Simulation summary

We ran r²SCAN on CsCrS2 in Immm (↑↓↑↓ spin stacking of (001) planes) and found that its cell volume per atom is 31.0 Å3/atom.

We ran rSCAN on RbKNaBi in P63mc and found that its theoretical Eg is 0.24 eV.

When Sc2InS in R3m is calculated with HSE, the theoretical Eg is 0.00 eV.

We ran PET-OMat-S (machine-learned potential) on HfZr2Ni4Ge4 in Immm and found that its E_f is -0.69 eV/atom.

When C4Cl4S3 in P-1 (biaxial ε∥ = -1.5%, (001) plane) is calculated with r2SCAN+D3(BJ), the theoretical Eg (direct) is 2.064 eV.

When RaCr2Bi2 in I4/mmm (P = 1 GPa) is calculated with HSE, the theoretical Eg is 0.00 eV.

When HfGe2SSe5 in Cm is calculated with HSE06+D3, the ρ is 5.686 g/cm3, the average nearest-neighbor distance is 2.495 angstrom, the lattice parameter a is 6.286 angstrom, the b-axis lattice constant is 10.93 angstrom, the unit cell dimension c is 6.385 angstrom and the lattice parameter β (conventional cell) is 91.82 °.

We ran GGA-PBEsol on hunchunite (Au2Pb) and found that its cell volume per atom is 20.9 Å3/atom. In the lab, it shows a volume of 20.75 Å³/atom (diffraction).

When rocksaline MgWN2 is calculated with GGA-PBEsol, the elastic stiffness c13 is 93.99 GPa, the elastic stiffness c33 is 539.7 GPa, the elastic stiffness c44 is 179.6 GPa, the ν (Hill average) is 0.197, the polycrystalline longitudinal elastic wave velocity vl is 7.344 km/s and the polycrystalline transverse sound velocity is 4.511 km/s.

When BaAl2In2O7 in P63/m (P = 4.5 GPa) is calculated with r2SCAN+rVV10 (remark: doubtful), the harmonic average of the effective mass of holes over crystal directions is 1.908 m_e.

When BeCd5Te6 in P3m1 (lattice parameters set to BeZn5Te6 values) is calculated with Hartree-Fock, the theoretical Eg is 7.61 eV.

When CaMgSn2P4 in I-4 is calculated with HSE, the E_f is -0.42 eV/atom.

We ran r2SCAN+SOC on nickeline (NiAs) (+2.25% biaxial (0001) strain at constant perpendicular cell length) and found that its density of states within about 0.2 eV of the Fermi energy is 0.567 states/eV per atom and its avg. Fermi velocity vF is 5.501 10⁵ m/s.

We ran r2SCAN+rVV10 on CaIrAu in Imma and found that its E_f is -0.49 eV/atom.

We ran HSE on MgHgGe2P4 in I-4 (uniaxially strained by +2.4% along [001], zero transverse strain) and found that its average nearest-neighbor distance is 2.401 angstrom, its shortest P nearest-neighbour distance is 2.348 angstrom and its maximum first-shell bond length around phosphorus is 2.577 angstrom.

When CoAu5 in P4/mmm (+1.5% biaxial strain in the (001) plane) is calculated with DFT-LDA, the theoretical Eg is 0.00 eV.

When ScPt5In2 in I4/mmm (-1.5% biaxial strain in the (001) plane) is calculated with r²SCAN, the cell volume per atom is 16.5 Å3/atom.

We ran HSE on Ba4MgIn3 in R-3m and found that its E_f is -0.36 eV/atom.

We ran GGA-PBEsol on Cu2CdSiS4 in Pmn21 (+1.5% biaxial (010) strain at constant perpendicular cell length) and found that its strain energy per atom is 4.750 meV atom⁻¹ and its average in-plane stress (tensile positive) is 2.798 GPa.

When C12H4Cl4S4 in P21/c is calculated with r2SCAN+D3(BJ), the shortest C nearest-neighbour distance is 1.080 angstrom and the maximum first-shell bond length around carbon is 1.417 angstrom.

We ran r²SCAN on YGa2 in I41/amd and found that its E_f is -0.77 eV/atom. As measured, YGa2 (P6/mmm) has a formation enthalpy of -204.3 kJ/mol (powder, high-temperature direct synthesis calorimetry).

We ran TASK on TiMo2Ru3 in P-6m2 and found that its density of states within about 0.2 eV of the Fermi energy is 1.091 states/eV per atom.

When Fe4PtPd2Ni3 in P4mm is calculated with r²SCAN, the density of states within about 0.2 eV of the Fermi energy is 0.755 states/eV per atom, the spin polarization ratio near the Fermi energy is -58.58 %, the G_Hill is 68.68 GPa, the Hill Young's modulus EH is 184.3 GPa, the elastic stiffness c11 is 313.2 GPa and the elastic stiffness c12 is 91.83 GPa.

We ran WC on gamma-MnS in P63mc (P = 6 GPa) (remark: not the ground state) and found that its density of states within about 0.2 eV of the Fermi energy is 0.695 states/eV per atom, its avg. Fermi velocity vF is 2.771 10⁵ m/s and its max. atomic spin moment ms is 0.000 μ_B. In the lab, MnS (wurtzite, P63mc) at ambient pressure shows an ordered moment of 5 μB (for Mn).

We ran GGA-PBEsol on Zr2NiS4 in Cm (-1.5% [010] uniaxial strain) and found that its strain energy per atom is 2.083 meV atom⁻¹ and its uniaxial stress (+ tensile, − compressive) is -2.285 GPa.

We ran r²SCAN on Hf5ZrZn2O2 in Amm2 (P = 16 GPa) and found that its density of states within about 0.2 eV of the Fermi energy is 0.555 states/eV per atom.

We ran MACE-MPA-0 (machine-learned potential) on Sn2BO3Br in P321 (lattice parameters set to Pb2BO3Br values) and found that its elastic stiffness c44 is 6.86 GPa, its ν (Hill average) is 0.283, its polycrystalline longitudinal elastic wave velocity vl is 2.786 km/s, its polycrystalline transverse sound velocity is 1.533 km/s and its ΘD (elastic) is 184.1 K.

We ran HSE03 on alpha-CaF2 (biaxial ε∥ = -1.5%, (110) plane) and found that its theoretical Eg (direct) is 9.385 eV and its harmonic average of the effective mass of holes over crystal directions is 1.862 m_e. Experimentally, unstrained CaF2 (Fm-3m) has a smallest direct gap of 12.1 eV (far-UV reflectance).

We ran PBEsol+U on Mg3BeN2O in P4/mmm and found that its theoretical Eg (direct) is 1.408 eV.

We ran DFT-LDA on C3H3N7O3 in P-1 (biaxial ε∥ = +1.6%, (100) plane) and found that its harmonic average of the effective mass of holes over crystal directions is 4.947 m_e.

We ran MACE-MPA-0 (machine-learned potential) on Mg3HfTi2Cu6 in Cmmm and found that its cell volume per atom is 15.5 Å3/atom.

We ran WC on ZrTaS2Te2 in P3m1 (uniaxially strained by -3.6% along [1-100], zero transverse strain) and found that its theoretical Eg is 0.00 eV.